Simulation summary

Q: What does DFT-PBEsol give for PtPdGeSi (Pm)?
A: The density of states at the Fermi level is 0.270 states/eV per atom.

Q: What does rSCAN give for FeRe3Si4 (R3) (remark: doubtful: it includes the strain energy of another functional's geometry)?
A: The formation energy is -0.25 eV per atom.

Q: What does DFT-PBE give for PtFe (Pm-3m) (at 7.5 GPa)?
A: The volume is 13.8 Å³ per atom.
Measurements on PtFe (P4/mmm) at ambient pressure find a volume of 13.80 Å³/atom (diffraction).

Q: What does DFT-PBE give for a freestanding sheet of NbSeSCl2 (lattice parameters set to NbSeSBr2 values)?
A: The calculated band gap is 1.40 eV.

Task: estimate the DFT-r2SCAN result for Ge3Sb4 (Fd-3m).
Answer: calculated band gap 0.00 eV

Q: What does PBEsol0 give for 4H-Ge (P63/mmc) (+3% (10-10) biaxial strain, out-of-plane dimension fixed)?
A: The calculated band gap is 0.81 eV.

Q: What does HSEsol give for ScAlO3 (R3)?
A: The calculated smallest direct gap is 6.259 eV.

Q: What does DFT-PBE give for InAuO2 (P63/mmc) (remark: doubtful)?
A: The density of states within about 0.2 eV of the Fermi level is 0.103 states/eV per atom.

Task: estimate the DFT-r2SCAN result for Sn4InCuAu2 (P2/m) (uniaxial strain ε = +1.5% along [100]).
Answer: longest distance from In to its first shell of neighbours 3.216 Å and mean transverse strain -0.518 %

Task: estimate the DFT-r2SCAN result for NbTaN2 (P4/mmm).
Answer: mean Fermi velocity 8.454 10⁵ m/s

Q: What does DFT-PBE give for CsRb3Au4 (P4/mmm) (P4/mmm order with 33% unlike pairs) (remark: doubtful: it includes the strain energy of another functional's geometry)?
A: The energy relative to the Im-3m order is -2.639 meV/atom.

Task: estimate the PBE+U result for Ta4Fe2K2O13 (C2/m).
Answer: volume 14.6 Å³ per atom

Q: What does GFN1-xTB (tight binding) give for a freestanding sheet of Ti4SeS7 (uniaxially strained by -1.5% along a shortest lattice vector) (remark: doubtful: the cells may differ in a second way, such as a distortion that only some of them made, so their differences needn't come from the stated change)?
A: The energy relative to the unstrained cell is 0.995 meV/atom and the uniaxial stress, positive in tension is -0.719 N/m.

Q: What does DFT-PBEsol give for matlockite-type CaFCl?
A: The lowest optical phonon at the zone centre (negative if imaginary) is 139.9 cm⁻¹, the mean electronic relative permittivity is 3.152, the long-wavelength refractive index (mean over directions) is 1.775 and the birefringence (extraordinary less ordinary index) is -0.032.
As measured, it has a refractive index of 1.635 (at 589 nm, along c).

Q: What does AM05 give for vacancy-ordered double perovskite Rb2TeCl6 (-2.4% biaxial strain parallel to (001))?
A: The electron effective mass is 0.61 electron masses.

Q: What does DFT (LDA) give for Sn2SSe (Pmn21)?
A: The calculated smallest direct gap is 0.781 eV.

Task: estimate the PET-OMat-S (machine-learned potential) result for Zn3CuO4 (C2/m) (-0.5% biaxial strain parallel to (001)).
Answer: energy relative to the unstrained cell 0.461 meV/atom and mean in-plane stress, positive in tension -1.440 GPa

Task: estimate the revPBE result for Cr3MoO8 (P2/m) (uniaxial strain ε = -2.4% along [001]).
Answer: magnetic moment 0.59 μB per atom

Task: estimate the DFT-PBE result for Al3Zr2C4 (P63/mmc) (+1% biaxial strain parallel to (11-20)).
Answer: density of states within about 0.4 eV of the Fermi level 0.114 states/eV per atom, energy relative to the unstrained cell 2.958 meV/atom and mean in-plane stress, positive in tension 3.942 GPa

Task: estimate the SevenNet-0 (machine-learned potential) result for TaP (P-62m) (remark: doubtful: it relaxed to a cell whose proportions differ from the given one's by over 8%).
Answer: formation energy -0.30 eV per atom

Q: What does DFT-PBE give for ZrSiC2 (P3m1)?
A: The density is 4.426 g/cm³, the mean distance to the nearest neighbour is 2.000 Å, the lattice constant a is 3.333 Å, the lattice constant c is 16.76 Å and the mean distance from the Zr site to its 4 nearest neighbours is 2.148 Å.

Task: estimate the PET-MAD-S 1.6 (machine-learned potential) result for HfZrO4 (P-4m2) (+1% biaxial strain parallel to (001)).
Answer: volume 11.4 Å³ per atom

Q: What does DFT-PBE give for GaAs (P63/mmc)?
A: The volume is 19.9 Å³ per atom.
Measurements on GaAs (F-43m) find a volume of 22.59 Å³/atom (diffraction).

Task: estimate the LAK result for SiSn (P63/mmc) (remark: doubtful: it includes the strain energy of another functional's geometry).
Answer: energy relative to the P2/c structure 112.2 meV/atom

Q: What does DFT-PBEsol give for NiCu2 (Fm-3m) (remark: without LO-TO splitting)?
A: The highest zone-center phonon is 274 cm⁻¹.

Task: estimate the DFT-PBE result for Ni (Fm-3m).
Answer: magnetic moment 0.64 μB per atom
Experiment gives it a saturation moment per atom of 0.616 μB (extrapolated to 0 K).

Task: estimate the DFT-r2SCAN result for AlTlCO (P63mc).
Answer: lowest optical phonon at the zone centre (negative if imaginary) 10.52 cm⁻¹

Task: estimate the PET-OMAD-S (machine-learned potential) result for Zr2CN (P3m1).
Answer: formation energy -1.50 eV per atom

Task: estimate the MS2 result for Hf7VSi8 (Pmmm).
Answer: density of states within about 0.4 eV of the Fermi level 0.495 states/eV per atom

Task: estimate the DFT-PBE result for K3IBr2 (P-3m1).
Answer: volume 40.4 Å³ per atom

Q: What does DFT-PBE give for rhombohedral BaTiO3 (R3m) (-1.2% uniaxial strain along [1-100])?
A: The energy relative to the unstrained cell is 0.612 meV/atom and the uniaxial stress, positive in tension is -1.327 GPa.

Task: estimate the DFT-PBE result for W3Mo2C5 (Cm).
Answer: density of states within about 0.2 eV of the Fermi level 0.175 states/eV per atom